Calculated properties

Task: estimate the PBEsol result for CuRb3I2 (Immm) ((001) in-plane biaxial strain of +1.5%, no out-of-plane cell relaxation).
Answer: computed smallest direct gap 2.393 eV

Q: What does PBEsol give for Sn2GaMn6Si3 (Cmmm) (pressurized to 8 GPa)?
A: The magnetic moment is 0.5 μB/atom.

Q: What does r2SCAN+D3(BJ) give for β-GaSe (P63/mmc) (pressurized to 2 GPa)?
A: The change in volume is -5.234 %.

Task: estimate the PBEsol result for CuAgHf4 (P4/mmm).
Answer: resistivity at 300 K 37 μΩ cm

Q: What does HSE06 give for Ta2V3Mo (R-3m)?
A: The lowest optical phonon at the zone centre (negative if imaginary) is 161.5 cm⁻¹.

Task: estimate the LDA result for PtFe (P4/mmm) (fixed TaPt cell).
Answer: magnetic moment 1.7 μB/atom
Experiment gives unstrained PtFe (P4/mmm) a net moment of 1.7 μB/atom.

Q: What does TASK give for Pr2CaS3 (P-3m1) (fixed CaLu2S3 cell)?
A: The magnetic moment is 0.9 μB/atom.

Q: What does r²SCAN give for TiRuAl2 (P4/mmm)?
A: The formation energy is -0.6 eV/atom.

Q: What does DD-RSH-CAM give for CdK4P2 (R-3m)?
A: The computed band gap is 2.0 eV.

Task: estimate the PBEsol+U result for CrSrF6 (P312) (fixed SrMoF6 cell).
Answer: lowest optical phonon at the zone centre (negative if imaginary) 64.80 cm⁻¹

Q: What does PBEsol give for Zn3Mg2S2Se3 (R3m)?
A: The static dielectric constant is 9.

Task: estimate the PBEsol result for AlCuSTe (Cc).
Answer: static dielectric constant 11

Q: What does HSE06 give for Mg2SeTe (P3m1) (pressurized to 3 GPa)?
A: The computed smallest direct gap is 2.796 eV.

Q: What does BLYP give for AgPdNi3 (C2/c)?
A: The magnetic moment is 0.4 μB/atom.

Q: What does HSE06 give for Fe4SbAs (Imma)?
A: The volume is 16 Å³/atom.

Q: What does WC give for Al3Rh (P63/mmc)?
A: The density of states within about 0.2 eV of the Fermi level is 0.209 states/eV per atom.